Simulation summary

r2SCAN meta-GGA gives ZnAl2O4 spinel ((001) biaxial strain, ε = +2.4%) an energy relative to the unstrained cell of 9.363 meV/atom and a mean in-plane stress, positive in tension of 6.618 GPa.
rev-vdW-DF2 gives Ge4S2SeTe in Pm (-1% biaxial strain in the (001) plane) a mean in-plane stress, positive in tension of -1.049 GPa.
As measured, LiH (Fm-3m) has a highest zone-centre phonon of 592.4 cm⁻¹. MACE-MPA-0 (machine-learned potential) gives LiH in Fm-3m (remark: without LO-TO splitting) a highest zone-center phonon of 666 cm⁻¹.
PBE+D3(BJ) predicts that hexagonal MoSSe in P-6m2 ((0001) biaxial strain, ε = -2%) has a volume of 17.8 Å³ per atom.
DFT (PBE) predicts that tetragonal NiCu in I41/amd ((001) biaxial strain, ε = +1.5%) (remark: doubtful) has a mean in-plane stress, positive in tension of 1.871 GPa.
vdW-DF-cx predicts that trigonal GeSi4C in P3m1 (+2% biaxial strain parallel to (0001), zero out-of-plane strain) has a density of states within about 0.2 eV of the Fermi level of 0.112 states/eV per atom.
DFT (PBEsol) gives trigonal AgCuAl3 in P3m1 ((0001) biaxial strain, ε = -0.8%) a volume of 15.9 Å³ per atom.
DFT (PBEsol) predicts that orthorhombic HfTiSi4 in Amm2 (uniaxially strained by -1% along [001]) has a density of states within about 0.2 eV of the Fermi level of 0.230 states/eV per atom, an energy relative to the unstrained cell of 0.849 meV/atom and a uniaxial stress, positive in tension of -1.740 GPa.